Calculated properties

Crystal & Symmetry & System & Theory & Remark & Result & experimental value \\
\hline
rhombohedral RbScSSe & #160 & - & SCAN+rVV10 & - & V/N 25.6 Å³/atom & - \\
Al4P3Bi & I-42m & on the lattice of Ga4P3Bi & r²SCAN & - & elastic tensor component C$_{33}$ 118.1 GPa; elastic tensor component C$_{44}$ 57.65 GPa; ν$_{H}$ 0.263; longitudinal sound speed in the polycrystalline material 6.070 km/s; polycrystalline shear wave velocity 3.442 km/s; θ$_{D}$ from elastic constants 402.8 K & - \\
L12 Ni$_{3}$Fe & - & (111) in-plane biaxial strain of +3% & r²SCAN & - & V/N 11.3 Å³/atom & unstrained Ni3Fe (Pm-3m): volume 11.14 Å³/atom (diffraction) \\
orthorhombic ordered W$_{0.5}$Mo$_{0.5}$ReTe$_{4}$ & #44 & - & rev-vdW-DF2 & doubtful: the average over energy may be far from the value at the Fermi level itself, and can even change the other way & mean density of states in a window of roughly ±0.4 eV centred on E$_{F}$ 0.596 states/eV per atom & - \\
UCuP2 & I4/mmm & - & r²SCAN & - & theoretical band gap 0.00 eV & - \\
Zr3TiSb2As2 & P-6m2 & P3m1 order with 15% unlike pairs & GGA-PBEsol & - & V/N 20.9 Å³/atom & - \\
FeGe$_{2}$MnZr & #119 & - & r²SCAN & - & net magnetic moment μ 1.01 μ_B/atom & - \\
Sr3B2O6 & R-3c & - & GGA-PBEsol & - & V/N 13.3 Å³/atom & volume 13.48 Å³/atom (diffraction) \\
cubic CrRh$_{3}$ & #221 & under uniaxial strain of +1.2% in the [111] direction & LDA & - & mean density of states in a window of roughly ±0.2 eV centred on E$_{F}$ 0.996 states/eV per atom; Fermi-surface average of v$_{F}$ 4.683 10⁵ m/s; spin polarisation of the electronic states near the Fermi level 37.46 %; largest single-site spin moment (m$_{max}$) 1.842 μ_B & - \\
cubic LaMn$_{7}$O$_{12}$ & #204 & external pressure of 2 GPa & HSE & - & net magnetic moment μ 1.40 μ_B/atom & LaMn7O12 (C2/m): net moment 0.2 μB/atom (a remanent moment, at a low temperature, by magnetisation measurements, on a polycrystal) \\
trigonal PdAs$_{2}$O$_{6}$ & #162 & (10$\bar{1}$0) in-plane biaxial strain of -0.5% & AM05 & - & theoretical band gap 0.00 eV & - \\
trigonal ordered Ba$_{0.5}$Sr$_{0.5}$SeO$_{4}$ & #164 & - & GGA-PBEsol & - & arithmetic mean of the Voigt and Reuss shear moduli 15.66 GPa; E$_{VRH}$ 42.37 GPa; elastic tensor component C$_{11}$ 73.42 GPa; elastic tensor component C$_{12}$ 40.01 GPa; elastic tensor component C$_{13}$ 33.28 GPa & - \\